Calculated properties

In the lab, unstrained SiO2 (P3221) shows a volume of 12.56 Å³/atom (diffraction). BKS (force field) gives beta-cristobalite silica in I-42d, No. 122 (-3% biaxial strain in the (110) plane) an atomic volume of 15.7 Å³ per atom.

As measured, MoB2 (P6/mmm) has a volume of 8.27 Å³/atom (diffraction). PET-OMAD-S (machine-learned potential) predicts that hexagonal molybdenum diboride in P6_3/mmc, No. 194 has an atomic volume of 9.3 Å³ per atom.

PET-MAD-S 1.6 (machine-learned potential) predicts that HfSiC2 in P-4m2 (+1% biaxial strain in the (001) plane) has an atomic volume of 12.9 Å³ per atom.

r2SCAN meta-GGA predicts that trigonal ordered AlP0.5As0.5 in P3m1, No. 156 has an atomic volume of 21.7 Å³ per atom.

PET-OMat-S (machine-learned potential) predicts that rock-salt calcium selenide in Fm-3m, No. 225 (-1% biaxial strain in the (001) plane) has an atomic volume of 26.1 Å³ per atom.

r2SCAN meta-GGA gives tetragonal CdSnSe2 in P-4m2, No. 115 an atomic volume of 33.3 Å³ per atom.

When CdTe (F-43m) is measured, the volume is 34.01 Å³/atom (diffraction). r2SCAN meta-GGA gives rock-salt CdTe in Fm-3m an atomic volume of 28.2 Å³ per atom.

PET-MAD-S 1.6 (machine-learned potential) gives tetragonal MgZn2O3 in I-4m2, No. 119 (+1% biaxial strain in the (100) plane) an atomic volume of 11.9 Å³ per atom.

MACE-MPA-0 (machine-learned potential) predicts that SrCu2Ge2 in I4/mmm has an atomic volume of 19.1 Å³ per atom.

Measurements on TiNi2Sn (Fm-3m) find a volume of 14.11 Å³/atom (diffraction). DFT-LDA gives cubic TiNi2Sn in Fm-3m, No. 225 an atomic volume of 13.3 Å³ per atom.

When unstrained Rb2Se (Fm-3m) is measured, the volume is 42.97 Å³/atom (diffraction). MS2 gives antifluorite rubidium selenide in Fm-3m, No. 225 (-0.75% biaxial strain in the (001) plane) an atomic volume of 42.9 Å³ per atom.

When ZnSe (F-43m) is measured, the volume is 22.55 Å³/atom (diffraction). GGA-PBE gives zinc-blende ZnSe an atomic volume of 23.6 Å³ per atom.

GGA-PBEsol predicts that Ba2SrAl3Si3H3 in R3 has an atomic volume of 19.7 Å³ per atom.

When unstrained ZrW2 (Fd-3m) is measured, the volume is 18.36 Å³/atom (diffraction). r2SCAN meta-GGA predicts that cubic ZrW2 in Fd-3m, No. 227 (+1% biaxial strain in the (110) plane) has an atomic volume of 18.7 Å³ per atom.

Experimentally, unstrained Na (Im-3m) has a volume of 37.71 Å³/atom (5 K, diffraction). vdW-DF2 gives bcc sodium (-0.5% biaxial strain in the (110) plane) an atomic volume of 35.4 Å³ per atom.

Experimentally, Nb (Im-3m) at ambient pressure has a volume of 17.98 Å³/atom (diffraction). GFN1-xTB (tight binding) predicts that bcc niobium (at 3 GPa) has an atomic volume of 18.6 Å³ per atom.

r2SCAN meta-GGA predicts that cubic MgAgBi in F-43m, No. 216 has an atomic volume of 24.7 Å³ per atom.

GGA-PBE predicts that cubic TaMo in Pm-3m, No. 221 has an atomic volume of 16.9 Å³ per atom.

DFT-LDA gives rhombohedral ordered Hg0.5Cd0.5S in R3m, No. 160 an atomic volume of 24.2 Å³ per atom.

Measurements on Ti (P63/mmc) at ambient pressure find a volume of 17.64 Å³/atom (diffraction). DFT-LDA predicts that α-titanium (at 15 GPa) has an atomic volume of 14.7 Å³ per atom.

PET-OMAD-S (machine-learned potential) gives HgZnS2 in P3m1 an atomic volume of 22.1 Å³ per atom.

In the lab, MgH2 (P42/mnm) shows a volume of 10.27 Å³/atom (diffraction). PBE+D3(BJ) gives α-magnesium hydride in P4_2/mnm, No. 136 an atomic volume of 9.9 Å³ per atom.

WC predicts that trigonal GaAlBAs3 in P3m1, No. 156 (+3% biaxial strain in the (11-20) plane) has an atomic volume of 20.7 Å³ per atom.

When SrO (Fm-3m) is measured, the volume is 17.01 Å³/atom (diffraction). GGA-PBEsol predicts that NaCl-type strontium oxide has an atomic volume of 16.9 Å³ per atom.

Experiment gives Li3Sb (Fm-3m) a volume of 17.75 Å³/atom (diffraction). GGA-PBEsol gives Li3Sb in Fm-3m an atomic volume of 17.1 Å³ per atom.

PET-OMat-S (machine-learned potential) predicts that hexagonal ordered Mg0.5Zn0.5O in P-6m2, No. 187 (+2% uniaxial strain along [1-100]) has an atomic volume of 11.7 Å³ per atom.

In the lab, K2SiF6 (Fm-3m) at ambient pressure shows a volume of 14.95 Å³/atom (298 K, diffraction). GGA-PBEsol predicts that cubic potassium hexafluorosilicate (at 9 GPa) has an atomic volume of 11.7 Å³ per atom.

Experiment gives AgIn2 (I4/mcm) a volume of 22.17 Å³/atom (diffraction). revPBE predicts that CuAl2-type AgIn2 has an atomic volume of 24.1 Å³ per atom.

In experiments on ZrAg (P4/nmm), the volume is 19.85 Å³/atom (diffraction). EAM (force field) predicts that B11 ZrAg in P4/nmm, No. 129 (remark: doubtful: it relaxed to a cell whose proportions differ from the given one's by over 8%) has an atomic volume of 20.4 Å³ per atom.

DFT-LDA gives CaPd2Ge2 in I4/mmm an atomic volume of 17.8 Å³ per atom.

GGA-PBEsol gives rhombohedral AgBiO2 in R-3m, No. 166 an atomic volume of 14.9 Å³ per atom.

GGA-PBEsol predicts that ZnSiN2 in R3m (-3% biaxial strain in the (0001) plane) has an atomic volume of 10.0 Å³ per atom.